{"compound": "NaLaNi4Si2", "space_group": "P-6m2", "method": "PET-OMat-S (machine-learned potential)", "C44 [GPa]": 14.58, "ν_H": 0.304, "polycrystalline longitudinal elastic wave velocity v_l [km s⁻¹]": 4.539, "transverse sound velocity v_t of the polycrystalline aggregate [km s⁻¹]": 2.408, "elastic Debye temperature θ_D [K]": 309.1}
{"compound": "GaAlNP", "space_group": "Pmm2", "system": "-1% biaxial strain in the (001) plane", "method": "PBEsol", "remark": "doubtful", "DOS near E_F (about ±0.2 eV) [states/eV per atom]": 0.054}
{"compound": "InGa₅Sc₂N₈", "space_group": "P4̄2m, no. 111", "system": "uniaxially strained by +2% along [001]", "method": "PBEsol", "mean transverse normal strain [%]": -0.766}
{"compound": "In₂GaAlO₆", "space_group": "R3, no. 146", "system": "uniaxially strained by -0.75% along [11̄00]", "method": "PBEsol", "remark": "doubtful", "direction-averaged hole mass m_h (harmonic mean) [mₑ]": 1.632}
{"compound": "Sr₂ScTaO₆", "space_group": "P4/mmm, no. 123", "method": "r²SCAN", "ΔE_f [eV atom⁻¹]": -3.46}
{"compound": "MgCl₂", "space_group": "P4̄m2, no. 115", "method": "r2SCAN+D4", "Voigt–Reuss–Hill shear modulus [GPa]": 7.72, "E_Hill [GPa]": 19.81, "ΔE (vs. R3̄m phase) [meV/atom]": 117.1, "ν_H": 0.282}
{"compound": "InGa₅As₅Sb", "space_group": "P3m1, no. 156", "system": "under biaxial strain of -2.4% in the (0001) plane", "method": "SevenNet-l3i5 (machine-learned potential)", "strain energy E_s [meV/atom]": 9.560, "⟨σ_∥⟩ (tension positive) [GPa]": -2.563}
{"compound": "stishovite (SiO₂)", "system": "shear strain of +1.5% between the [110] and [001] directions", "method": "HSE06@PBE", "calculated bandgap energy [eV]": 7.51, "observed": "unstrained SiO2 (P42/mnm): optical gap 8.75 eV (single crystal, 290 K, optical absorption threshold)"}
{"compound": "TiSeTe", "system": "2D form", "method": "PBE", "mean in-plane stiffness (2D Young's modulus) [N/m]": 54.84}
{"compound": "RhNiAl₂", "space_group": "P4/mmm, no. 123", "system": "6 GPa", "method": "MACE-MPA-0 (machine-learned potential)", "volume per atom [Å3/atom]": 12.4}
{"compound": "MnSi₂", "space_group": "I4/mmm, no. 139", "method": "PBE", "magnetic moment per atom [μB/atom]": 0.31}
{"compound": "Mg₂SnSiN₄", "space_group": "I4̄, no. 82", "system": "+1.5% (100) biaxial strain, out-of-plane dimension fixed", "method": "PET-OMat-S (machine-learned potential)", "strain energy E_s [meV/atom]": 5.283, "⟨σ_∥⟩ (tension positive) [GPa]": 4.422}
{"compound": "RuIr₃O₈", "space_group": "C2/m, no. 12", "system": "shear strain of +1.5% between the [001] and [100] directions", "method": "TPSS", "DOS near E_F (about ±0.4 eV) [states/eV per atom]": 0.469}
{"compound": "HfTiO4", "space_group": "I-4m2", "system": "+1.6% biaxial strain in the (001) plane", "method": "LDA", "volume per atom [Å3/atom]": 12.4}
{"compound": "SnSi2O6", "space_group": "C2", "system": "-0.5% uniaxial strain along [100]", "method": "PBE", "longest center-to-vertex distance in the Sn coordination polyhedron [Å]": 1.953, "mean transverse normal strain [%]": 0.123}
{"compound": "Mo2SeS3", "system": "sheet, -1.2% uniaxial strain along a shortest lattice vector", "method": "GFN1-xTB (tight binding)", "average electron effective mass [mₑ]": 0.56}
{"compound": "LaAgTa₂O₇", "space_group": "I4̄m2, no. 119", "system": "uniaxially strained by -3% along [110]", "method": "HSEsol", "calculated bandgap energy [eV]": 2.68}
{"compound": "CdHg2Se3", "space_group": "Imm2", "method": "PBEsol", "crystallographic density D_x [g/cm^3]": 7.222, "average nearest-neighbor distance ⟨d_NN⟩ [Å]": 2.647, "cell parameter a [Å]": 4.340, "lattice constant b [Å]": 13.00, "lattice parameter c [Å]": 6.119, "avg. NN distance at the Se site (4 neighbors) [Å]": 2.653}
{"compound": "cubic ScPb₂TaO₆", "space_group": "Fm3̄m, no. 225", "method": "PBE", "volume per atom [Å3/atom]": 13.8}
{"compound": "TiMoSi4", "space_group": "Amm2", "method": "PBE", "longest center-to-vertex distance in the Mo coordination polyhedron [Å]": 2.966}
{"compound": "TlAs", "space_group": "Pm3̄m, no. 221", "method": "r²SCAN", "volume per atom [Å3/atom]": 24.4}
{"compound": "ordered Hg₀.₂₅Zn₀.₇₅S", "space_group": "P3m1, no. 156", "system": "under biaxial strain of +0.75% in the (0001) plane", "method": "LDA", "direction-averaged hole mass m_h (harmonic mean) [mₑ]": 0.333}
{"compound": "ScIn2AlN4", "space_group": "P3m1", "system": "on the lattice of ScIn2GaN4", "method": "PET-MAD-S 1.6 (machine-learned potential)", "lowest zone-center optical phonon frequency (negative if imaginary) [cm-1]": 71.82}
{"compound": "Fe6Co6PtNi", "space_group": "P4mm", "system": "+1% biaxial strain in the (100) plane, other dimensions held", "method": "r²SCAN", "calculated bandgap energy [eV]": 0.00}